## Heusler NbCo2Al [Fm-3m], -1% uniaxial strain along [001]
GGA-PBEsol results
theoretical density: 7.746 g/cm^3
avg. NN distance rNN: 2.549 Å
distance from aluminum to the closest atom in its first coordination shell: 2.549 Å
maximum first-shell bond length around aluminum: 2.549 Å
average Poisson strain: 0.343 %

## Ti4GaC2O [P-6m2]
GGA-PBEsol results
heat of formation: -1.37 eV/atom

## CH7Ga3O [P-1]
TASK results
remark: doubtful
reciprocal of the direction-averaged inverse hole effective mass: 1.188 m_0

## Zn2SeO [P-4m2]
LDA results
remark: without LO-TO splitting
ω_max(Γ): 527 1/cm

## Mg2AuAlTe4 [I-42m]
HSE results
heat of formation: -0.71 eV/atom

## CaS2C2O6F6 [R-3], -1.2% biaxial strain in the (0001) plane
rev-vdW-DF2 results
CBM effective mass: 0.93 m_0

## C4H6Cl10Ge4 [P-1], -0.5% uniaxial strain along [010]
MACE-MPA-0+D3(BJ) (machine-learned potential) results
strain energy: -0.013 meV atom⁻¹
uniaxial stress (+ tensile, − compressive): -0.007 GPa

## PtTe2 [P-3m1]
HSE results
N(E) within ~0.2 eV of EF: 0.300 states/eV per atom
average vF: 5.523 10⁵ m/s

## Cd2GeSe4 [Fmm2]
PET-OMAD-S (machine-learned potential) results
volume: 27.6 Å³/atom

## NaTbSe2 [R-3m]
EV93 results
magnetic moment: 1.50 μB/atom

## K2CaPbI6 [Fm-3m]
MGGAC results
CBM effective mass: 0.41 m_0

## Y2PdMn3Al4 [P-4m2]
r²SCAN results
N(E) within ~0.2 eV of EF: 0.540 states/eV per atom
near-EF spin polarization: -9.66 %
largest local spin magnetic moment μ_spin: 3.940 μ_B

## hafnium germanate (HfGeO4) [Cmmm]
GGA-PBEsol results
volume: 11.0 Å³/atom
experimental value: HfGeO4 (I41/a): volume 10.34 Å³/atom (diffraction)

## AuHg2AlS4 [I-42m]
mTASK results
remark: doubtful
reciprocal of the direction-averaged inverse hole effective mass: 0.667 m_0

## Cu3Ga2Sn [Amm2]
PET-OMAD-S (machine-learned potential) results
remark: without LO-TO splitting
ω_max(Γ): 183 1/cm

## C5H5FBrN [P21/m], at 1.5 GPa
LDA results
calculated Eg^dir: 2.402 eV

## C20H10N2 [P-1]
DD-RSH-CAM results
calculated Eg^dir: 2.231 eV

## LiFeSe2 [I-42d]
LDA results
remark: not the ground state
magnetic moment: 0.23 μB/atom

## NiGeO3 [R-3]
r²SCAN results
reciprocal of the direction-averaged inverse hole effective mass: 3.770 m_0
largest local spin magnetic moment μ_spin: 1.678 μ_B

## Li2HfBr6 [P-31m]
RS-DDH results
calculated band gap: 5.14 eV

## CrNi5C2N2 [Cm], at 1.5 GPa
r²SCAN results
N(E) within ~0.2 eV of EF: 0.545 states/eV per atom

## Ga3SbAs2 [I-4m2]
HSE results
calculated Eg^dir: 0.904 eV

## Ti2CoVSi2 [R3m]
PBEsol+SOC results
magnetic moment: 0.25 μB/atom

## Ag4In3Sn2Sb [P3m1]
SevenNet-l3i5 (machine-learned potential) results
volume: 25.0 Å³/atom

## TlIF6 [R-3m]
HSE results
CBM effective mass: 1.21 m_0

## YGaSnSi [P4/mmm]
HISS results
volume: 20.9 Å³/atom

## Cd2HgZnTe4 [Cm], +1.5% shear strain between [001] and [010]
HSE results
calculated Eg^dir: 1.107 eV
strain energy: 0.446 meV atom⁻¹
stress in shear: 0.281 GPa

## W2Mo2P5As3 [Cm], at 3 GPa
MS1 results
N(E) within ~0.4 eV of EF: 0.193 states/eV per atom

## Mg2HgCdTe4 [P3m1]
HSE results
lowest photon energy hν with α ≥ 10 μm⁻¹: 3.009 eV
spectral reflectance at 589 nm: 20.97 %
589 nm refractive index: 2.661
extinction coefficient at 589 nm: 0.256
193 nm refractive index: 1.964
extinction coefficient at 193 nm: 2.221

## C10H6Se2 [P-1], at 1 GPa
rVV10 results
reciprocal of the direction-averaged inverse hole effective mass: 1.636 m_0

## A15 elemental iron
HSE results
volume: 12.7 Å³/atom
experimental value: Fe (Im-3m): volume 11.78 Å³/atom (298 K, diffraction)

## GeHfS2Te2 [P-3m1]
r²SCAN results
N(E) within ~0.2 eV of EF: 0.253 states/eV per atom